1. Cu2Al (Cmcm): mBEEF calculated band gap 0.00 eV
2. tetragonal Sc2IrAl(110) (P4/mmm), film thickness 4.7 Å: HSE06 hybrid DFT calculated band gap 0.00 eV
3. cubic HfIrCoIn (F-43m): HSE06 hybrid DFT calculated band gap 0.00 eV
4. rhombohedral Bi2S2Te (R3m), sheet, 1 monolayer: HSE06+D3 calculated band gap 1.60 eV
5. tetragonal Sc2PdCu2(101) (P4/mbm), film thickness 12.3 Å: DFT (PBEsol) calculated band gap 0.00 eV
6. monoclinic CdSn5S6 (C2/m): HSE06 hybrid DFT calculated band gap 0.56 eV
7. Y5PdTe4, (110) film, approximately 13 Å thick, indexed in the unit cell of the ordered structure: HSE06 hybrid DFT calculated band gap 0.00 eV
8. rhombohedral MgHfAs2(11-20) (R3m), film thickness 3.8 Å: BEEF-vdW calculated band gap 0.62 eV
9. hexagonal SrTe (strontium telluride) (P6_3/mmc): HSE06 hybrid DFT calculated band gap 2.62 eV [measured: SrTe (Fm-3m): smallest direct gap = 3.6 eV (optical spectroscopy)]
10. BaBi2O6 (Fddd), (010) surface, 8.1 Å film: HSEsol calculated band gap 2.86 eV [measured: bulk BaBi2O6 (P-31m): optical gap = 2.6 eV (diffuse reflectance)]
11. Co4PtNi (Pmm2), (110) surface, 4.1 Å film: DFT (PBEsol) calculated band gap 0.00 eV
12. orthorhombic Ag4Sc4Cd3InAl4 (Immm): r2SCAN-L calculated band gap 0.00 eV
13. trigonal Ag2TeI6 (P-31m): PBEsol+D3 calculated band gap 1.01 eV
14. orthorhombic Li8SnGeO8 (Amm2): GW (G0W0@HSE06) calculated band gap 6.41 eV
15. monoclinic Ga2Se5 (C2/m): HSE12s calculated band gap 1.97 eV
16. cubic KTlLiRhF6 (F-43m): QSGW calculated band gap 6.63 eV